Computed values

HfGeO4 in Cmmm, no. 65, (010) facet, 6.7 Å film | HSE06@PBE | ionization energy: 8.82 eV
InSe in Pnnm, no. 58, (010) facet, 5.6 Å film | SCAN | work function: 4.94 eV; vs experimental value: InSe (R3m): work function = 4.5 eV ((001) face, XPS secondary-electron cutoff)
TaNbTc2 in Fm-3m, no. 225, (110) facet, 6.8 Å film | PBEsol (remark: doubtful) | density of states within about 0.2 eV of the Fermi level: 0.860 states/eV per atom
HfZrCl8 in P2 | PET-MAD-S 1.6+D3(BJ) (machine-learned potential) | bulk modulus: 12 GPa
ZnCdGe2As4 in I-4, no. 82 | HSE06 (remark: doubtful: it includes the strain energy of another functional's geometry) | energy of mixing from CdGeAs2 and ZnGeAs2 in the I-42d structure: 9.061 meV/atom
wurtzite CdS in P63mc, (10-10) surface, 14.6 Å film | PET-OMat-S (machine-learned potential) | surface energy: 0.32 J/m2
SnSi5N8 in Pm, no. 6 | GFN1-xTB (tight binding) | bulk modulus: 147 GPa
CdMgSSe in R3m, neutral S-on-Se antisite, 28-atom cell, from the pure elements | PBE | formation energy: -0.23 eV
YCuAs2 in P4/nmm, no. 129, neutral As self-interstitial (As(i)), 32-atom cell, from the pure elements | LDA (remark: doubtful: it includes the strain energy of another functional's geometry) | formation energy: 2.18 eV
ThTc2Si2 in I4/mmm, La substituting for Th, under +1.6% of biaxial strain in the (001) plane (on the ordered crystal's own axes), 1 in 5 | PBEsol | density of states within about 0.4 eV of the Fermi level: 0.865 states/eV per atom
TiNbO4 in Cmmm, no. 65, (100) facet, 9.9 Å film | PBEsol | work function: 4.71 eV
Cd3S2Te in P3m1, no. 156, neutral Cd vacancy (VCd) (next to 1 S and 3 Te), under -3% of biaxial strain in the (0001) plane (on the ordered crystal's own axes), 24-atom cell, from the pure elements | LDA | formation energy: 1.06 eV
MgZnO2 in R-3m, no. 166, (11-20) facet, 7.6 Å film | PBE | surface energy: 1.76 J/m2
TaGe2Sb in R3m, no. 160, (11-20) facet, 3.7 Å film | PW91 | ionization energy: 4.89 eV
GeSi7 in P-43m, no. 215, P substituting for Si (PSi) (next to 1 Ge and 3 Si), 1 in 28 | MACE-MPA-0 (machine-learned potential) | substitution energy: -0.08 eV
Mg2Zn2S3Te in Amm2 | PBE0@PBE | computed band gap: 2.56 eV
Bi4PO4Cl in C2/m, no. 12, (010) facet, 3.9 Å film | PBE | surface energy: 0.36 J/m2
TiVO4 in Pmn21, no. 31, (010) facet, 3.7 Å film | r²SCAN | net magnetic moment: 0.17 μB/atom
Ge3Si7 in Imm2, no. 44, As substituting for Ge (AsGe) (site 1 of 3), 6.67% As | GFN1-xTB (tight binding) | computed widest gap near the Fermi level: 0.355 eV | computed gap between filled and empty levels: 0.000 eV; vs experimental value: Si0.7Ge0.3 (alloy, amorphous): optical gap = 1.5 eV (film, hydrogenated (a-SiGe:H), Tauc plot)
diamond cubic Si in Fd-3m, no. 227, (111) facet, 9.5 Å film, hydrogen-capped | revTPSS | ionization energy: 4.92 eV
ZrHfS3Se in P3m1 | PBE+D3(BJ) | computed widest gap near the Fermi level: 0.437 eV | computed gap between filled and empty levels: 0.437 eV
AuCuSn8 in C222, no. 21, (010) facet, 17.4 Å film | r²SCAN | work function: 4.10 eV
Ni2GeSi in Pmn21, no. 31 | PBEsol | volume: 12.5 Å³/atom
GaAl4Sb5 in Imm2 | r²SCAN | lattice constant a: 4.372 Å | lattice constant b: 21.81 Å | lattice constant c: 6.157 Å | density: 4.449 g/cm³ | mean distance to the nearest neighbour: 2.668 Å | shortest distance between two atoms: 2.660 Å
WMoS2Se2 in Cm, no. 8 | PBE+D3(BJ) | volume: 18.6 Å³/atom
InGa3Al2As2N4 in Cm | WC | formation energy: -0.50 eV/atom
MoTe2, sheet | LDA | electron affinity: 3.91 eV
Ti2N2FBr in Pmm2, no. 25, two-dimensional crystal, 1 layer | LDA+U | computed smallest direct gap: 1.100 eV
Ga2NAs in R3m | PBEsol | volume: 16.7 Å³/atom
h-GaTe, two-dimensional crystal, 3 layers | PBE+D4 | ionization energy: 4.69 eV; vs experimental value: GaTe (C2/m): ionisation energy = 4.95 eV
TaPbS2 in P63/mmc, no. 194, Bi substituting for Pb (BiPb), 1 in 8 | LDA (remark: doubtful) | substitution energy: 0.26 eV
GeSe in R3m, no. 160 | rVV10 | volume: 24.7 Å³/atom; vs experimental value: GeSe (Pnma): volume = 22.91 Å³/atom (diffraction)